Task: estimate the PET-OMat-S (machine-learned potential) result for Li2Sb2O3Te3 (R3) (-1% uniaxial strain along [0001]).
Answer: average volume per atom 21.4 Å3/atom

Task: estimate the GGA-PBEsol result for NaC (I41/acd).
Answer: average volume per atom 17.6 Å3/atom
In the lab, it shows a volume of 18.01 Å³/atom (diffraction).

Q: What does GGA-PBEsol give for K2LaAlTe4 (C2/m)?
A: The average volume per atom is 33.9 Å3/atom.

Q: What does SevenNet-l3i5+D3(BJ) (machine-learned potential) give for BaSnTi2O6 (Amm2)?
A: The average volume per atom is 13.0 Å3/atom.

Q: What does rVV10 give for Al4TeSeS2 (P3m1) (at 6 GPa)?
A: The average volume per atom is 22.4 Å3/atom.

Q: What does GGA-PBEsol give for Sr2MnCoO6 (P4/mmm)?
A: The average volume per atom is 10.8 Å3/atom.

Task: estimate the r²SCAN+D3(BJ) result for KNbO3 (P4mm) (+1.6% uniaxial strain along [100]).
Answer: average volume per atom 12.9 Å3/atom
Experiment gives unstrained KNbO3 (P4mm) a volume of 12.98 Å³/atom (diffraction).

Q: What does SevenNet-l3i5+D3(BJ) (machine-learned potential) give for RbLiFBr (R3m)?
A: The average volume per atom is 21.7 Å3/atom.